Computed values

orthorhombic RuB2, (010) in-plane biaxial strain of +1%, no out-of-plane cell relaxation
functional: r2SCAN
e-ph coupling constant: 0.414
mean free path le of conduction electrons at 300 K: 8.011 nm
experimental value: unstrained RuB2 (Pmmn): electron–phonon coupling constant = 0.37 (polycrystal, by McMillan's formula, McMillan formula)

Hf2ZrPt (P4/mmm)
functional: PBEsol
remark: doubtful
e-ph coupling constant: 0.564

CaAg3Ga2 (Cmmm)
functional: r2SCAN
e-ph coupling constant: 0.572
mean free path le of conduction electrons at 300 K: 8.018 nm

PtCuZn4 (C2/m)
functional: r2SCAN
e-ph coupling constant: 0.451
mean free path le of conduction electrons at 300 K: 10.66 nm

Ti2O (Cmcm)
functional: r2SCAN
e-ph coupling constant: 0.258
mean free path le of conduction electrons at 300 K: 6.795 nm

Y2PtP (Amm2), lattice fixed to that of Ca2PtP
functional: PBEsol
e-ph coupling constant: 0.485
mean free path le of conduction electrons at 300 K: 3.469 nm

Mo2PtNi (Pmm2)
functional: r2SCAN
e-ph coupling constant: 0.397
mean free path le of conduction electrons at 300 K: 5.059 nm

CaLaSi2 (Cmcm)
functional: r2SCAN
e-ph coupling constant: 0.380
mean free path le of conduction electrons at 300 K: 5.396 nm

Zr2CS MAX phase, (10-10)-plane biaxial strain: +1.5%
functional: r2SCAN
e-ph coupling constant: 0.161
mean free path le of conduction electrons at 300 K: 18.34 nm

TaW2Mo (C2/m)
functional: r2SCAN
e-ph coupling constant: 0.180
mean free path le of conduction electrons at 300 K: 25.81 nm

TiZrB2 (Amm2)
functional: PBEsol
e-ph coupling constant: 0.394
mean free path le of conduction electrons at 300 K: 4.308 nm

TaMoCo2 (Pmmm)
functional: r2SCAN
e-ph coupling constant: 0.728
mean free path le of conduction electrons at 300 K: 4.772 nm

WRuAl2 (Ama2), lattice fixed to that of WRuIr2
functional: PBEsol
e-ph coupling constant: 0.848
mean free path le of conduction electrons at 300 K: 1.503 nm

NiGe2 (Pnnm), lattice fixed to that of PtGe2
functional: PBEsol
e-ph coupling constant: 0.747
mean free path le of conduction electrons at 300 K: 3.918 nm

B1 ZrN
functional: r2SCAN
e-ph coupling constant: 0.840
mean free path le of conduction electrons at 300 K: 4.779 nm
experimental value: electron–phonon coupling constant = 0.67

Ti3Mo5 (C2)
functional: r2SCAN
e-ph coupling constant: 0.519
mean free path le of conduction electrons at 300 K: 4.813 nm